DFT-PBEsol run on NaCl-type cerium monoxide, -1% biaxial strain in the (111) plane finished: lattice parameter a = 4.898 angstrom, theoretical density = 8.826 g/cm3, avg. NN distance rNN = 2.449 angstrom, d_min(O–first shell) = 2.449 angstrom, maximum first-shell O–neighbour separation r_max = 2.449 angstrom, perpendicular strain ε⊥ along the (111) normal = 1.033 % [lab value: unstrained CeO (Fm-3m): a = 5.089 Å (powder), density = 7.9 g/cm³]
PBE+D3(BJ) run on TaW3S8 [Cm], +1% biaxial strain in the (100) plane finished: lattice parameter a = 11.97 angstrom, unit-cell edge length b = 3.231 angstrom, cell parameter along the c axis = 11.21 angstrom, theoretical density = 7.674 g/cm3, avg. NN distance rNN = 2.416 angstrom, d_min(Ta–first shell) = 2.443 angstrom
DFT-PBEsol run on InGaAlN3 [P3m1], +1.5% biaxial strain in the (0001) plane finished: lattice parameter a = 3.317 angstrom, cell parameter along the c axis = 15.92 angstrom, theoretical density = 5.550 g/cm3, avg. NN distance rNN = 1.966 angstrom, d_min(N–first shell) = 1.887 angstrom, maximum first-shell N–neighbour separation r_max = 2.195 angstrom
DFT-PBE run on FeCoW2O8 [P2] finished: lattice parameter a = 4.701 angstrom, unit-cell edge length b = 5.737 angstrom, cell parameter along the c axis = 4.970 angstrom, theoretical density = 7.562 g/cm3, avg. NN distance rNN = 1.904 angstrom, β angle of the conventional unit cell = 90.22 degrees